{"compound": "SrTi3O7", "space_group": "P21/m", "system": "-1% uniaxial strain along [100]", "method": "hybrid DFT (HSE06)", "computed direct gap Eg,dir [eV]": 4.355}
{"compound": "Nb2RuIrO8", "space_group": "Imm2, no. 44", "system": "+1.5% biaxial strain parallel to (001)", "method": "TM", "density of states within about 0.4 eV of the Fermi energy [states/eV per atom]": 0.222, "DOS spin polarization near EF [%]": -31.45, "maximum site-projected spin moment [μB]": 0.650, "strain energy per atom [meV atom⁻¹]": 5.554, "mean in-plane stress σ∥ (positive = tensile) [GPa]": 5.567}
{"compound": "B2 CoAl", "space_group": "Pm-3m, no. 221", "method": "vdW-DF-cx", "volume per atom [Å3/atom]": 11.3}
{"compound": "C", "space_group": "R-3m, no. 166", "system": "-0.5% uniaxial deformation along [0001]", "method": "r2SCAN+rVV10", "volume per atom [Å3/atom]": 8.9, "observed": "unstrained C (Fd-3m): volume = 5.67 Å³/atom (diffraction)"}
{"compound": "ZnCN2", "space_group": "P63/mmc", "method": "DFT-PBEsol", "wavenumber of the lowest-lying optical phonon at the Brillouin zone centre (negative if imaginary) [1/cm]": 34.24}
{"compound": "ScSb2", "space_group": "P4/nmm, no. 129", "method": "DFT (r2SCAN)", "density of states within about 0.4 eV of the Fermi energy [states/eV per atom]": 0.552, "maximum phonon frequency at Γ (simulation cell) [1/cm]": 204.9}
{"compound": "AuCu5Sn6", "space_group": "C2/m", "method": "DFT-PBEsol", "computed energy band gap [eV]": 0.00}
{"compound": "BaSrZnBi2", "space_group": "Cmc2_1, no. 36", "method": "MACE-MPA-0 (machine-learned potential)", "remark": "without LO-TO splitting", "ω_max(Γ) [1/cm]": 130}
{"compound": "SmNiO3", "space_group": "Pm-3m, no. 221", "system": "input structure in space group P4/mmm", "method": "DFT (LDA)", "remark": "doubtful: it includes the strain energy of another functional's geometry", "relative energy E_rel (reference: Pm-3m structure) [meV atom⁻¹]": 0.03}
{"compound": "CdSn5O6", "system": "nanosheet", "method": "DFT (r2SCAN)", "remark": "doubtful", "ionization potential (IP) [eV]": 5.00}
{"compound": "MoPd3", "space_group": "R-3m, no. 166", "method": "hybrid DFT (HSE06)", "computed energy band gap [eV]": 0.00}
{"compound": "HgBr3", "space_group": "C2", "method": "hybrid DFT (HSE06)", "computed energy band gap [eV]": 3.04}
{"compound": "ZrPtGa", "space_group": "P-62m, no. 189", "method": "DFT (r2SCAN)", "formation energy [eV atom⁻¹]": -1.08}
{"compound": "GeSb3", "space_group": "R-3m, no. 166", "method": "PET-MAD-S 1.6 (machine-learned potential)", "wavenumber of the lowest-lying optical phonon at the Brillouin zone centre (negative if imaginary) [1/cm]": 44.17}
{"compound": "CrCoPt2", "space_group": "P4/mmm, no. 123", "system": "+4.5% biaxial strain parallel to (001), zero out-of-plane strain", "method": "r2SCAN+SOC", "remark": "doubtful: the cells may be in different spin or electronic states, so their differences needn't come from the stated change", "density of states within about 0.2 eV of the Fermi energy [states/eV per atom]": 0.757, "maximum site-projected spin moment [μB]": 3.250, "largest absolute orbital contribution to an atom's magnetic moment [μB]": 0.058}
{"compound": "Ba3GeAlSn2", "space_group": "Imm2, no. 44", "method": "r2SCAN+D3(BJ)-ATM+SOC", "density of states within about 0.2 eV of the Fermi energy [states/eV per atom]": 0.463}
{"compound": "Mn3Pd4In", "space_group": "I4/mmm", "system": "at 8 GPa", "method": "DFT-PBEsol", "remark": "not the ground state", "density of states within about 0.2 eV of the Fermi energy [states/eV per atom]": 0.467, "DOS spin polarization near EF [%]": -32.95, "maximum site-projected spin moment [μB]": 3.782, "magnetocrystalline anisotropy energy (positive for an easy axis) [meV atom⁻¹]": -0.067, "MAE per unit volume (positive for easy-axis anisotropy) [MJ/m³]": -0.756, "μ_orb of the most magnetic element [μB]": 0.013}
{"compound": "Fe2PtNi3", "space_group": "R-3m, no. 166", "method": "EAM (force field)", "remark": "without LO-TO splitting", "ω_max(Γ) [1/cm]": 304}
{"compound": "Ti3Fe3CN5", "space_group": "P3m1, no. 156", "method": "DFT-PBEsol", "total magnetic moment per atom [μ_B/atom]": 0.22}
{"compound": "LiSc2BiO6", "space_group": "R3, no. 146", "system": "-2.25% biaxial strain parallel to (0001), zero out-of-plane strain", "method": "DFT (r2SCAN)", "remark": "doubtful: two programs disagree under PBEsol", "strain energy per atom [meV atom⁻¹]": 12.86}
{"compound": "dhcp Al", "system": "+0.75% biaxial strain parallel to (0001)", "method": "DFT (r2SCAN)", "a [angstrom]": 2.839, "c [angstrom]": 9.229, "mass density [g/cc]": 2.781, "mean nearest-neighbour distance [angstrom]": 2.830, "shortest Al–X distance (X in the first shell) [angstrom]": 2.830, "maximum distance from Al to its first-shell neighbors [angstrom]": 2.839, "observed": "unstrained Al (cubic, Fm-3m): density = 2.7 g/cm³ (293 K)"}
{"compound": "beta-Li3PO4", "system": "-2% uniaxial deformation along [100]", "method": "DFT-PBEsol", "volume per atom [Å3/atom]": 9.6, "observed": "unstrained Li3PO4 (Pmn21): volume = 9.72 Å³/atom (diffraction)"}
{"compound": "ordered Cd0.6Hg0.4Se0.4Te0.6", "space_group": "Cm, no. 8", "system": "+1.6% biaxial strain parallel to (001)", "method": "HSEsol", "computed direct gap Eg,dir [eV]": 0.180}
{"compound": "ordered NiMo0.75W0.25O4", "space_group": "C2, no. 5", "method": "vdW-DF-cx", "computed energy band gap [eV]": 0.28}